DFT results

[HSE06 hybrid DFT] NbGaLu4O10 in Cc, monoclinic: calculated direct band gap = 5.067 eV
[r²SCAN+rVV10] MnO2 (manganese dioxide) in P4_2nm, tetragonal, under 4 GPa: reciprocal of the direction-averaged inverse hole effective mass = 1.693 m_e, largest local spin magnetic moment μ_spin = 2.679 Bohr magnetons [observed: MnO2 (rutile, P42/mnm) at ambient pressure: ordered moment 2.34 μB (for Mn, neutron scattering)]